First-principles data

As measured, Bi2O3 (P-421c) has a volume of 16.91 Å³/atom (diffraction).
Task: estimate the PET-OMAD-S (machine-learned potential) result for Bi2O3 in Fdd2.
Answer: V/N 23.7 Å3/atom

In experiments on unstrained Ba2LaRuO6 (P-1), the volume is 15.59 Å³/atom (diffraction).
Task: estimate the HSE06 hybrid DFT result for Ba2LaRuO6 in P-1 (-0.5% biaxial strain in the (100) plane) (remark: not the ground state).
Answer: V/N 15.5 Å3/atom

Task: estimate the HSE06+D3(BJ) result for HfSe in P4/nmm.
Answer: V/N 18.6 Å3/atom

As measured, GaP (F-43m) has a volume of 20.24 Å³/atom (diffraction).
Task: estimate the r2SCAN meta-GGA result for GaP in P42/mnm.
Answer: V/N 21.4 Å3/atom

Task: estimate the SG4 result for AgHg2GaTe4 in I-42m.
Answer: V/N 32.1 Å3/atom

Experimentally, Mg2SiO4 (Fd-3m) has a volume of 9.36 Å³/atom (diffraction).
Q: What does MACE-MPA-0+D3(BJ) (machine-learned potential) give for Mg2SiO4 in Fd-3m?
A: The V/N is 9.5 Å3/atom.

Task: estimate the r2SCAN meta-GGA result for RuAgZn2 in Fm-3m.
Answer: V/N 14.1 Å3/atom

Q: What does r2SCAN meta-GGA give for MgCN2 in R-3m?
A: The V/N is 10.9 Å3/atom.

Task: estimate the DFT-LDA result for half-Heusler TiRhSb in F-43m.
Answer: V/N 18.2 Å3/atom

Task: estimate the HSE06 hybrid DFT result for ordered Sc0.2In0.8N in I4/m.
Answer: V/N 12.3 Å3/atom

Task: estimate the r2SCAN+rVV10 result for Sr2AsCl in R-3m (+3% biaxial strain in the (0001) plane).
Answer: V/N 31.4 Å3/atom

Task: estimate the PBEsol+D3 result for ordered Ba0.5Sr0.5Al2S2Se2 in C222.
Answer: V/N 24.9 Å3/atom